Simulation summary

| Crystal | Symmetry | System | Method | Remark | Result | experiment |
|---|---|---|---|---|---|---|
| CuZr$_2$AsP | P3m1 | - | WC | - | density of states within about 0.2 eV of the Fermi level 0.471 states/eV per atom | - |
| Ti | Im-3m | - | rev-vdW-DF2 | - | density of states within about 0.2 eV of the Fermi level 2.199 states/eV per atom; mean Fermi velocity 3.075 10⁵ m/s | - |
| α-Ta$_2$C | - | -1.5% equibiaxial strain in (10-10) | DFT (PBEsol) | - | density of states within about 0.2 eV of the Fermi level 0.248 states/eV per atom; energy relative to the unstrained cell 10.83 meV/atom; mean in-plane stress, positive in tension -8.493 GPa | - |
| Co$_3$Mn | P4/mmm | - | vdW-DF2 | - | density of states within about 0.2 eV of the Fermi level 1.309 states/eV per atom; spin polarisation near the Fermi level -21.11 %; largest spin moment on one atom 2.918 μB | Co0.75Mn0.25 (alloy, Fm-3m): ordered moment 0.6 μB (for Co, average moment) |
| Ga$_2$MnNiZn$_4$ | P4/mmm | - | MGGAC | not the ground state | density of states within about 0.2 eV of the Fermi level 0.400 states/eV per atom; spin polarisation near the Fermi level -30.11 %; largest spin moment on one atom 3.947 μB | - |
| LaNi4Si | Cmmm | - | vdW-DF-cx | - | density of states within about 0.2 eV of the Fermi level 0.635 states/eV per atom | - |
| GaNiCo$_2$ | P4/mmm | - | HSE06 hybrid DFT | - | density of states within about 0.2 eV of the Fermi level 0.291 states/eV per atom; spin polarisation near the Fermi level -7.68 %; largest spin moment on one atom 2.182 μB | - |
| Au$_3$Ni$_3$Mn$_2$ | Pmmm | - | r2SCAN meta-GGA | - | density of states within about 0.2 eV of the Fermi level 0.514 states/eV per atom; shear modulus (Hill average) 65.49 GPa; Young's modulus (Hill average) 173.5 GPa; largest spin moment on one atom 4.053 μB; Poisson's ratio (Hill average) 0.324; longitudinal speed of sound in a polycrystal 4.399 km/s | - |
| PdCoNi4 | Pmmm | - | PBEsol+SOC | - | density of states within about 0.2 eV of the Fermi level 1.325 states/eV per atom; largest spin moment on one atom 1.775 μB; largest orbital moment on one atom, in size 0.069 μB | - |
| Si5GeC4 | Imm2 | +1% uniaxial strain along [100] | r2SCAN meta-GGA | - | density of states within about 0.2 eV of the Fermi level 0.069 states/eV per atom; energy relative to the unstrained cell 1.053 meV/atom; uniaxial stress, positive in tension 3.084 GPa | - |
| GaNb$_4$C$_2$ | R-3m | -1% [11-20] uniaxial strain | HSE06 hybrid DFT | - | density of states within about 0.2 eV of the Fermi level 0.362 states/eV per atom | - |
| MoW$_5$Nb | Fmm2 | - | HSE03 | - | density of states within about 0.2 eV of the Fermi level 0.347 states/eV per atom | - |
| AlFe$_7$ | I4/mmm | - | DFT-LDA | - | density of states within about 0.2 eV of the Fermi level 1.016 states/eV per atom; spin polarisation near the Fermi level 23.36 %; shear modulus (Hill average) 107.0 GPa; Young's modulus (Hill average) 277.6 GPa; elastic constant C11 409.8 GPa; elastic constant C12 78.04 GPa | - |
| TaVSi | I4/mmm | - | DFT-LDA | - | density of states within about 0.2 eV of the Fermi level 0.896 states/eV per atom | - |
| ScPtAgAl | F-43m | on the lattice of ScPtCuAl | WC | - | density of states within about 0.2 eV of the Fermi level 0.448 states/eV per atom; mean Fermi velocity 5.741 10⁵ m/s | - |
| ZrNbRu2Co2 | Imm2 | on the lattice of TiNbRu2Co2 | OFR2 | - | density of states within about 0.2 eV of the Fermi level 1.102 states/eV per atom | - |
| Zn$_3$Pd$_5$ | Cmmm | - | HSE06 hybrid DFT | - | density of states within about 0.2 eV of the Fermi level 0.200 states/eV per atom | - |
| SnTi | P6$_3$/mmc | - | DFT (PBEsol) | - | density of states within about 0.2 eV of the Fermi level 0.412 states/eV per atom | - |
| YCo | Cmcm | -1% uniaxial strain along [100] | DFT (PBEsol) | - | density of states within about 0.2 eV of the Fermi level 0.937 states/eV per atom; mean Fermi velocity 1.733 10⁵ m/s; energy relative to the unstrained cell 0.341 meV/atom; uniaxial stress, positive in tension -0.596 GPa | - |
| In$_3$Ag$_3$Ni$_4$ | P2/m | - | r2SCAN meta-GGA | - | density of states within about 0.2 eV of the Fermi level 0.546 states/eV per atom; shear modulus (Hill average) 30.80 GPa; Young's modulus (Hill average) 84.56 GPa; Poisson's ratio (Hill average) 0.373; longitudinal speed of sound in a polycrystal 4.113 km/s; transverse speed of sound in a polycrystal 1.853 km/s | - |
| RuBi2 | Fm-3m | - | LDA (VWN) | - | density of states within about 0.2 eV of the Fermi level 0.733 states/eV per atom; mean Fermi velocity 5.465 10⁵ m/s | - |
| MoNb$_2$S$_2$Se$_4$ | P3m1 | +2.4% [11-20] uniaxial strain, lateral dimensions fixed | DFT-LDA | - | density of states within about 0.2 eV of the Fermi level 0.627 states/eV per atom | - |
| SnHf$_2$ | I4/mmm | - | r2SCAN+SOC | doubtful: the average over energy may be far from the value at the Fermi level itself, and can even change the other way | density of states within about 0.2 eV of the Fermi level 0.498 states/eV per atom | - |
| TaSnTiS$_6$ | R3 | -0.8% equibiaxial strain in (0001) | HSE06+D3(BJ) | - | density of states within about 0.2 eV of the Fermi level 0.143 states/eV per atom; energy relative to the unstrained cell 1.446 meV/atom; mean in-plane stress, positive in tension -1.459 GPa | - |
| Sc$_2$InBSb$_4$ | P-4m2 | - | revTPSS | - | density of states within about 0.2 eV of the Fermi level 0.215 states/eV per atom | - |
| Ge$_6$SiC | P3m1 | -1.2% equibiaxial strain in (0001) | N12 | - | density of states within about 0.2 eV of the Fermi level 0.088 states/eV per atom; energy relative to the unstrained cell 3.611 meV/atom; mean in-plane stress, positive in tension -2.335 GPa | - |
| Ti3Pd2PtGe2Si | Amm2 | - | DFT-LDA | - | density of states within about 0.2 eV of the Fermi level 0.528 states/eV per atom | - |
| Mo$_3$Ti$_4$ | C2/m | +3% equibiaxial strain in (100) | r2SCAN meta-GGA | doubtful: the average over energy may be far from the value at the Fermi level itself, and can even change the other way | density of states within about 0.2 eV of the Fermi level 1.264 states/eV per atom | - |
| Ti$_3$C$_2$N | Immm | - | r2SCAN meta-GGA | - | density of states within about 0.2 eV of the Fermi level 0.248 states/eV per atom | - |
| Sn$_2$CdSe$_3$ | Immm | - | SCAN | - | density of states within about 0.2 eV of the Fermi level 0.047 states/eV per atom | - |
| CrV$_4$Ti | F-43m | - | OFR2 | - | density of states within about 0.2 eV of the Fermi level 1.625 states/eV per atom | - |
| Pb$_2$Ru$_2$Sr | I4/mmm | - | r2SCAN meta-GGA | - | density of states within about 0.2 eV of the Fermi level 0.558 states/eV per atom | - |